Computed values

| formula | symmetry | case | theory | theoretical smallest direct gap [eV] | experiment |
|---|---|---|---|---|---|
| MgZn2O3 | P-3m1 | - | HSE12 | 4.285 | MgZn2O3 (alloy, P63mc): band gap = 3.99 eV (film, optical transmission) |
| (10-10)-oriented KBiS2 surface | P-3m1 | film 7.0 angstroms in thickness | HSE06 | 2.654 | bulk KBiS2 (alloy, Fm-3m): band gap = 1.23 eV (diffuse reflectance) |
| (11-20)-oriented RbAuTe surface | P63/mmc | film 7.0 angstroms in thickness | HSE06 | 2.213 | - |
| (010)-oriented Mg2HgSe3 surface | Cc | film 6.4 angstroms in thickness | rev-vdW-DF2 | 1.852 | - |